Computed values

Formula & Symmetry & System & Theory & Remark & Highest optical phonon frequency at Γ [cm-1] & expt. \\
\hline
dicalcium cuprate & Immm, no. 71 & (100) in-plane biaxial strain of -2% & PBEsol & without LO-TO splitting & 732 & unstrained Ca2CuO3 (Immm): highest zone-centre phonon 670 cm⁻¹ (powder, FTIR transmission) \\